DFT results

tetragonal AuKC2 [P42/mmc], under biaxial strain of +2.4% in the (001) plane by r2SCAN (remark: without LO-TO splitting) => highest Γ-point phonon frequency 1966 1/cm; vs experiment: unstrained AuKC2 (P4/mmm): highest zone-centre phonon = 1997 cm⁻¹ (powder, Raman)
rhombohedral AlGa3N4 [R3m], uniaxial [11-20] strain of +0.8% by r2SCAN (remark: without LO-TO splitting) => highest Γ-point phonon frequency 783 1/cm
tetragonal Zn2AuTi [P4/mmm] by HSE06 (remark: without LO-TO splitting) => highest Γ-point phonon frequency 265 1/cm
rhombohedral Al3InPSb3 [R3m] by PET-OMat-S (machine-learned potential) (remark: without LO-TO splitting) => highest Γ-point phonon frequency 346 1/cm
rhombohedral WTi6O12 [R-3] by PET-OMat-S (machine-learned potential) (remark: without LO-TO splitting) => highest Γ-point phonon frequency 656 1/cm
γ-GaSe, +2% uniaxial deformation along [1-100], cell otherwise fixed by LDA (remark: without LO-TO splitting) => highest Γ-point phonon frequency 308 1/cm; vs experiment: unstrained GaSe (γ, R3m): highest zone-centre phonon = 307.4 cm⁻¹ (single crystal, 298 K, A1 mode, Raman scattering)
cubic Cu4ZrCd [F-43m] by r2SCAN (remark: without LO-TO splitting) => highest Γ-point phonon frequency 309 1/cm
orthorhombic BiCa2Sb2 [Immm] by optB88-vdW (remark: without LO-TO splitting) => highest Γ-point phonon frequency 174 1/cm
CaSiAs2 [I-42d] by r2SCAN (remark: without LO-TO splitting) => highest Γ-point phonon frequency 414 1/cm
rhombohedral CdLiAs [R-3m] by r²SCAN+rVV10 (remark: without LO-TO splitting) => highest Γ-point phonon frequency 335 1/cm
tetragonal Pd5CdAs [P4/mmm] by r2SCAN (remark: without LO-TO splitting) => highest Γ-point phonon frequency 229 1/cm
monoclinic Ge5C [P21], uniaxial [010] strain of +4.5% by r2SCAN (remark: without LO-TO splitting) => highest Γ-point phonon frequency 553 1/cm
monoclinic MgB2SeS3 [Cm], under biaxial strain of +1.5% in the (100) plane by r2SCAN (remark: without LO-TO splitting) => highest Γ-point phonon frequency 762 1/cm
hexagonal GeSiC2 [P-6m2], uniaxial [11-20] strain of -0.5% by GFN1-xTB (tight binding) (remark: without LO-TO splitting) => highest Γ-point phonon frequency 890 1/cm
Nb10AgAu [C2/m] by MACE-MPA-0 (machine-learned potential) (remark: without LO-TO splitting) => highest Γ-point phonon frequency 196 1/cm
rhombohedral GaIn4As4Sb [R3m] by PBEsol (remark: without LO-TO splitting) => highest Γ-point phonon frequency 244 1/cm
hexagonal RhLaAs [P63/mmc] by SevenNet-l3i5 (machine-learned potential) (remark: without LO-TO splitting) => highest Γ-point phonon frequency 190 1/cm
BaRuAs [P4/nmm], -1% biaxial strain in the (001) plane by PBEsol (remark: without LO-TO splitting) => highest Γ-point phonon frequency 272 1/cm
orthorhombic AuCuPd2Sc2 [Amm2], same cell size and shape as Sc2Pd2AgAu by r2SCAN (remark: without LO-TO splitting) => highest Γ-point phonon frequency 233 1/cm
1T-HfSe2 [P-3m1], 1 GPa by r²SCAN+D3(BJ) (remark: without LO-TO splitting) => highest Γ-point phonon frequency 225 1/cm
GaAsO3 [R3m] by PBEsol (remark: without LO-TO splitting) => highest Γ-point phonon frequency 747 1/cm
scheelite ZrGeO4 by HSE06 (remark: without LO-TO splitting) => highest Γ-point phonon frequency 807 1/cm; vs experiment: highest zone-centre phonon = 802 cm⁻¹ (powder, Raman spectroscopy)
tetragonal Mg3Si2 [P4/mbm] by PBEsol (remark: without LO-TO splitting) => highest Γ-point phonon frequency 418 1/cm
rhombohedral GaOsSr2 [R3m] by SevenNet-l3i5 (machine-learned potential) (remark: without LO-TO splitting) => highest Γ-point phonon frequency 217 1/cm
trigonal WZrSe3Te [P3m1] by r²SCAN+rVV10 (remark: without LO-TO splitting) => highest Γ-point phonon frequency 286 1/cm
rhombohedral SnGeSi3 [R3m] by r2SCAN (remark: without LO-TO splitting) => highest Γ-point phonon frequency 473 1/cm
tetragonal AgLaO [P4/nmm] by HSE06 (remark: without LO-TO splitting) => highest Γ-point phonon frequency 443 1/cm
trigonal Ru2SrO6 [P-31m] by PBEsol (remark: without LO-TO splitting) => highest Γ-point phonon frequency 652 1/cm; vs experiment: highest zone-centre phonon = 632.5 cm⁻¹ (layered hexagonal, Ru honeycomb, powder, 300 K, polarized Raman)
tetragonal Ga2ZnMgSr [I-4m2], 2 GPa by PET-OMat-S (machine-learned potential) (remark: without LO-TO splitting) => highest Γ-point phonon frequency 244 1/cm
tetragonal Na2TeO4 [I-42m] by PBEsol (remark: without LO-TO splitting) => highest Γ-point phonon frequency 777 1/cm
hexagonal MgB2, uniaxial [11-20] strain of +1.5% by HSE06 (remark: without LO-TO splitting) => highest Γ-point phonon frequency 731 1/cm
trigonal Al2Ca2Se5 [P-3m1] by r²SCAN+D3(BJ) (remark: without LO-TO splitting) => highest Γ-point phonon frequency 476 1/cm